Computed values

Compound  Symmetry  System  Method  Remark  Result  experimental value
TaWN2  Pmm2  neutral Ta-on-W antisite, 32-atom cell, from the pure elements  PBEsol  -  formation energy E$_f$ -2.1 eV  -
Li4H8O4I2BrCl  Pm  -  PBEsol  -  mean interatomic distance between bromine and its 2 nearest neighbouring atoms 2.297 Å; mean interatomic distance between iodine and its 2 nearest neighbouring atoms 2.477 Å  -
monoclinic In$_2$ClI  C2/m  -  PET-OMat-S (machine-learned potential)  -  V/N 36 Å³/atom  -
rhombohedral Si$_2$GeSn(11$\bar{2}$0)  R3m  d$_{slab}$ = 8.1 Å, hydrogen termination  LDA  doubtful: it includes the strain energy of another functional's geometry  surface energy referenced to the bulk and molecular H$_2$ 0.019 J m-2  -
3R-MoSSe  R3m  sheet, 2 layers  PBE+D3(BJ)  -  mean distance to the closest neighbouring atom 2.446 Å; height difference Δz between the highest and lowest atoms 9.400 Å; average spacing between adjacent layers 6.160 Å  -
tetragonal TaNbRu$_6$  P4/mmm  neutral vacant Ta site, 32-atom host supercell, chemical potentials taken from the elemental phases  PBEsol  -  formation energy E$_f$ 4.9 eV  -
CdTe  -  -  PBE  -  electron effective mass 0.05 m_0  electron mass 0.096 m_e (zincblende, 298 K)
orthorhombic TiPtSi$_2$  Pmn2$_1$  -  PW91  -  average DOS within approximately ±0.2 eV of the Fermi level 0.439 states/eV per atom  -
anatase HfO2  I41/amd  -  r²SCAN  -  V/N 14 Å³/atom  HfO2 (P21/c): volume 11.53 Å³/atom (diffraction)
monoclinic HfSnO$_4$(001)  P2/c  5.3 Å thin film  PBE  -  VBM depth below vacuum 5.9 eV  -
rhombohedral CdZnSe$_2$(11$\bar{2}$0)  R3m  4.1 Å thin film  revPBE  -  EA 3.1 eV  -
SnGeSiN4  Cc  Nb substituting for Sn, 1 in 4  PBEsol  -  substitution energy -1.6 eV  -